Computed values

| Formula | Symmetry | System | Method | Remark | Computed band-gap energy [eV] | measured |
|---|---|---|---|---|---|---|
| ScIn2N3 | P3m1 | +1% biaxial strain in the (0001) plane | PBEsol | - | 0.7 | - |
| Sr<sub>2</sub>Cu<sub>2</sub>CdO<sub>2</sub>Se<sub>2</sub> | I4/mmm | - | HSE06 | - | 1.2 | - |
| ordered ZrAs<sub>0.5</sub>P<sub>0.5</sub> | R3m | - | HSE06 | - | 0.0 | - |
| Ca4Pd4ZnHg | C2/m | - | rev-vdW-DF2 | - | 0.0 | - |
| C54-titanium disilicide | - | under biaxial strain of +0.8% in the (100) plane | PBEsol | - | 0.0 | unstrained TiSi2 (Fddd): band gap = 0 eV (a metal, no gap) |
| ordered Zn<sub>0.25</sub>Hg<sub>0.75</sub>Te | R3m | - | optB88-vdW | - | 0.0 | - |
| Cu2SO | Fmmm | - | HSE06 | doubtful: it relaxed to a cell whose proportions differ from the given one's by over 8% | 0.0 | - |
| AgCuZnSiS<sub>4</sub> | I-4 | - | PBEsol | - | 1.1 | - |